Calculated properties

Task: estimate the DFT-PBEsol result for rock-salt CaS in Fm-3m (+2% uniaxial strain along [001]).
Answer: Poisson's ratio (Hill) 0.215, vL (polycrystal) 6.516 km/s, isotropic aggregate VS 3.924 km/s and Debye temperature from elastic wave velocities 456.6 K

Q: What does DFT-PBEsol give for c-boron nitride?
A: The Poisson's ratio (Hill) is 0.123, the empirically estimated Vickers hardness is 58.62 GPa, the vL (polycrystal) is 16.04 km/s, the isotropic aggregate VS is 10.51 km/s and the Debye temperature from elastic wave velocities is 1901 K.
Experimentally, BN (F-43m) has a Poisson's ratio of 0.12 (single crystal, dense-aggregate value from single-crystal elastic constants), a Knoop hardness of 4700 kgf/mm² (cubic, HK 50), a longitudinal speed of sound of 16.42 km/s (zinc blende, average calculated from measured elastic moduli), a transverse speed of sound of 10780 m/s, or 10.78 km/s (zinc blende, average calculated from measured elastic moduli) and a Debye temperature of 1700 K (zincblende, derived from infrared spectrum, infrared spectroscopy).

Task: estimate the DFT-PBEsol result for GaAl3N4 in I-42m (-1.5% biaxial strain parallel to (100)).
Answer: Poisson's ratio (Hill) 0.267, vL (polycrystal) 9.441 km/s, isotropic aggregate VS 5.320 km/s and Debye temperature from elastic wave velocities 803.6 K

Task: estimate the DFT-PBEsol result for HfOs in Pm-3m.
Answer: Poisson's ratio (Hill) 0.280, vL (polycrystal) 4.754 km/s, isotropic aggregate VS 2.629 km/s, Debye temperature from elastic wave velocities 341.3 K and ⟨vF⟩ 8.226 10⁵ m/s

Task: estimate the DFT-PBEsol result for zinc-blende ZnO (-1% biaxial strain parallel to (001)).
Answer: Poisson's ratio (Hill) 0.383, vL (polycrystal) 5.901 km/s, isotropic aggregate VS 2.571 km/s and Debye temperature from elastic wave velocities 380.6 K
Experiment gives unstrained ZnO (wurtzite, P63mc) a transverse speed of sound of 2.857 km/s (single crystal, 298 K, Hill average from single-crystal constants, ultrasonic pulse) and a Debye temperature of 416 K (calorimetric, low-temperature limit). Experiment gives unstrained ZnO (zincite, P63mc) a Poisson's ratio of 0.357 and a longitudinal speed of sound of 6.4 km/s.

Task: estimate the DFT (LDA) result for antiperovskite Ti3InC in Pm-3m.
Answer: Poisson's ratio (Hill) 0.252, vL (polycrystal) 7.028 km/s, isotropic aggregate VS 4.049 km/s and Debye temperature from elastic wave velocities 550.2 K

Task: estimate the DFT-PBEsol result for zinc-blende gallium phosphide in F-43m.
Answer: Poisson's ratio (Hill) 0.239, vL (polycrystal) 6.125 km/s, isotropic aggregate VS 3.586 km/s and Debye temperature from elastic wave velocities 435.5 K
Experimentally, it has a Poisson's ratio of 0.31 (single crystal), a longitudinal speed of sound of 6.33 km/s, a transverse speed of sound of 3.75 km/s and a Debye temperature of 445 K (zincblende).

Task: estimate the DFT-PBEsol result for B1 rubidium fluoride.
Answer: Poisson's ratio (Hill) 0.287, vL (polycrystal) 3.531 km/s, isotropic aggregate VS 1.930 km/s and Debye temperature from elastic wave velocities 228.5 K
In the lab, it shows a Poisson's ratio of 0.303 (rock salt, single crystal, 300 K, Hill average from single-crystal constants, ultrasonic pulse), a longitudinal speed of sound of 3.416 km/s (rock salt, 295 K, Hill average of single-crystal constants, ultrasonic pulse), a transverse speed of sound of 1.828 km/s (rock salt, 295 K, Hill average of single-crystal constants, ultrasonic pulse) and a Debye temperature of 212 K (NaCl structure, 298 K, from elastic constants, from room-temperature elastic constants).

Task: estimate the DFT-r2SCAN result for gold(I) sulfide in Pn-3m.
Answer: Poisson's ratio (Hill) 0.476, vL (polycrystal) 2.955 km/s, isotropic aggregate VS 0.632 km/s and Debye temperature from elastic wave velocities 74.05 K

Q: What does DFT-PBEsol give for half-Heusler TiCoAs?
A: The Poisson's ratio (Hill) is 0.272, the vL (polycrystal) is 6.609 km/s, the isotropic aggregate VS is 3.699 km/s and the Debye temperature from elastic wave velocities is 506.8 K.

Q: What does DFT-PBEsol give for 3C-silicon carbide (uniaxial strain ∥ [110]: +2%)?
A: The Poisson's ratio (Hill) is 0.161, the vL (polycrystal) is 11.97 km/s, the isotropic aggregate VS is 7.611 km/s and the Debye temperature from elastic wave velocities is 1139 K.
Measurements on unstrained SiC (3C, F-43m) find a Debye temperature of 1200 K (300 K). Measurements on unstrained SiC (F-43m) find a Poisson's ratio of 0.2 (chemical vapour deposited). Measurements on unstrained SiC (cubic, F-43m) find a longitudinal speed of sound of 11.2 km/s. Measurements on unstrained SiC (phase not stated) find a transverse speed of sound of 7.57 km/s (typical polycrystalline ceramic, density 3.16 g/cm3).

Q: What does DFT-PBEsol give for zinc telluride in F-43m (at a pressure of 4 GPa)?
A: The Poisson's ratio (Hill) is 0.343, the vL (polycrystal) is 4.065 km/s, the isotropic aggregate VS is 1.987 km/s and the Debye temperature from elastic wave velocities is 223.9 K.
Experimentally, ZnTe (F-43m) at ambient pressure has a Poisson's ratio of 0.3 (isotropic average of measured elastic constants) and a longitudinal speed of sound of 3.8 km/s (298 K). Experimentally, ZnTe (zincblende, F-43m) at ambient pressure has a Debye temperature of 223 K (from elastic constants, low-temperature limit).

Q: What does DFT-PBEsol give for rock-salt SrS in Fm-3m?
A: The Poisson's ratio (Hill) is 0.233, the vL (polycrystal) is 5.168 km/s, the isotropic aggregate VS is 3.049 km/s and the Debye temperature from elastic wave velocities is 336.6 K.

Q: What does DFT (LDA) give for galena (lead sulfide) in Fm-3m?
A: The Poisson's ratio (Hill) is 0.272, the vL (polycrystal) is 3.750 km/s, the isotropic aggregate VS is 2.099 km/s and the Debye temperature from elastic wave velocities is 238.2 K.
As measured, it has a Poisson's ratio of 0.27 (polycrystal, PECS sintered), a longitudinal speed of sound of 3.77 km/s (galena, mean value for mineral), a transverse speed of sound of 1840 m/s (cubic, 298 K) and a Debye temperature of 228 K.

Q: What does DFT-PBEsol give for antifluorite potassium oxide?
A: The Poisson's ratio (Hill) is 0.302, the vL (polycrystal) is 4.522 km/s, the isotropic aggregate VS is 2.408 km/s and the Debye temperature from elastic wave velocities is 288.9 K.

Task: estimate the DFT-PBEsol result for MgCNi3 in Pm-3m.
Answer: Poisson's ratio (Hill) 0.351, vL (polycrystal) 6.506 km/s, isotropic aggregate VS 3.118 km/s and Debye temperature from elastic wave velocities 473.0 K
When it is measured, the Debye temperature is 280 K (cubic anti-perovskite).